First-principles data

| Compound | Space group | Case | Method | Result | lab value |
|---|---|---|---|---|---|
| Ruddlesden–Popper Sr3V2O7 | I4/mmm, tetragonal | - | GGA-PBEsol | net magnetic moment 0.0 μB per atom | - |
| rhombohedral MgZn6Se5Te2 | R3m, rhombohedral | +0.8% biaxial strain in the (0001) plane | r²SCAN | lattice constant a 4.154 Å; lattice constant c 70.74 Å; density 5.027 g/cm³; mean distance to the nearest neighbour 2.502 Å; shortest distance from Te to its first shell of neighbours 2.590 Å; longest distance from Te to its first shell of neighbours 2.688 Å | - |
| tetragonal Hf2Mn | I4/mmm, tetragonal | on the lattice of Ta2Mn | HSEsol+SOC | density of states within about 0.2 eV of the Fermi level 0.669 states/eV per atom; mean Fermi velocity 4.530 10⁵ m/s | - |
| MgZrBi | P4/nmm | - | PET-OMat-S (machine-learned potential) | formation energy -0.3 eV per atom | - |
| monoclinic In4P2BiSb | Pm, monoclinic | Pm order with 83% unlike pairs | GGA-PBEsol | energy relative to the Pmm2 order 0.745 meV/atom | - |
| trigonal Ta2TiSi3C6 | P3m1, trigonal | +2% biaxial strain in the (11-20) plane | r²SCAN | lattice constant a 3.249 Å; lattice constant c 16.55 Å; density 6.310 g/cm³; mean distance to the nearest neighbour 1.970 Å; shortest distance from Ti to its first shell of neighbours 2.002 Å; longest distance from Ti to its first shell of neighbours 2.166 Å | - |
| orthorhombic BeZnSeTe | Ima2, orthorhombic | - | r²SCAN | hole mass (harmonic mean over directions) 0.304 m_e; energy relative to the Pmm2 order 2.601 meV/atom | - |
| tetragonal CdGeBi2 | I-42d, tetragonal | - | MACE-MPA-0 (machine-learned potential) | volume 36 Å³ per atom | - |
| A15 V3Pt | Pm-3n | +2% biaxial strain in the (001) plane, other dimensions held | r²SCAN | density of states within about 0.2 eV of the Fermi level 1.414 states/eV per atom; energy relative to the unstrained cell 18.16 meV/atom; mean in-plane stress, positive in tension 10.32 GPa | - |
| triclinic C6H5ClN2 | P-1, triclinic | - | rVV10 | volume 11 Å³ per atom | volume = 12.61 Å³/atom (123 K, diffraction) |
| NaLaSn2O6 | P4/mmm | - | GGA-PBEsol | mean electron effective mass 0.22 electron masses | - |
| tetragonal PbSiAs2 | I-42d, tetragonal | on the lattice of CdSiAs2 | HSE | calculated band gap 0.0 eV | - |
| trigonal ordered In0.25Ga0.75As0.75Sb0.25 | P3m1, trigonal | - | GGA-PBEsol | volume 26 Å³ per atom | - |
| hexagonal Zr4SnC2Se | P-6m2, hexagonal | - | SevenNet-l3i5 (machine-learned potential) | shear modulus (Hill average) 64.20 GPa; Young's modulus (Hill average) 167.6 GPa; elastic constant C11 225.2 GPa; elastic constant C12 92.94 GPa; elastic constant C13 104.2 GPa; elastic constant C33 236.9 GPa | - |
| trigonal ordered In0.5Ga0.5P | P3m1, trigonal | +1.5% biaxial strain in the (0001) plane | r²SCAN | calculated band gap 0.9 eV | unstrained In0.5Ga0.5P (alloy, F-43m): band gap = 1.9 eV (295 K) |
| orthorhombic ordered GaTe0.5Se0.5 | Ima2, orthorhombic | -1.5% biaxial strain in the (001) plane | evGW0@r2SCAN | calculated smallest direct gap 0.622 eV | GaTe0.5Se0.5 (alloy, monoclinic, C2/m): band gap = 1.8 eV (nanostructure, photoluminescence) |